First-principles data

Task: estimate the DFT-HSE06 result for a (11-20) film of SrCd2Sb2 (about 9 Å thick, with P for the outermost Sb).
Answer: calculated band gap Eg 1.1 eV

Task: estimate the DFT-PBE result for W substituting for Nb (6-fold site) in Ti2NbAlC2 (P3m1) (1 in 8).
Answer: mean density of states in a window of roughly ±0.4 eV centred on EF 0.330 states/eV per atom

Q: What does DFT-PBE give for KNaPb7 (P3m1)?
A: The calculated band gap Eg is 0.0 eV.

Q: What does DFT-PBE give for the (010) surface of Cd4SSe3 (Cm) (6.5 Å film)?
A: The mean NN distance is 2.584 Å, the slab thickness d between the centres of the outermost atoms is 4.713 Å and the shortest nearest-neighbor distance is 2.485 Å.

Q: What does MACE-MPA-0 (machine-learned potential) give for ScAlO3 (R32)?
A: The mean atomic volume is 10 Å^3/atom.
Measurements on ScAlO3 (Pnma) find a volume of 9.30 Å³/atom (293 K, diffraction).

Q: What does DFT-PBE give for NiAs-type CrSb?
A: The cell length a is 4.017 Å, the c-axis lattice parameter is 5.864 Å, the crystallographic density Dx is 7.043 g/cm³, the mean NN distance is 2.744 Å and the shortest nearest-neighbor distance is 2.744 Å.
Experimentally, it has a = 4.11, c = 5.44 Å (NiAs type) and a density of 7.08 g/cm³ (hexagonal).

Q: What does r2SCAN+D3(BJ) give for a 2D sheet of MoSeTe (Pnma) (3 layers)?
A: The mean NN distance is 2.589 Å, the thickness between the outermost atoms is 17.66 Å and the mean interlayer distance is 6.956 Å.

Task: estimate the DFT (LDA) result for GeSiO4 (C2221).
Answer: mean atomic volume 13 Å^3/atom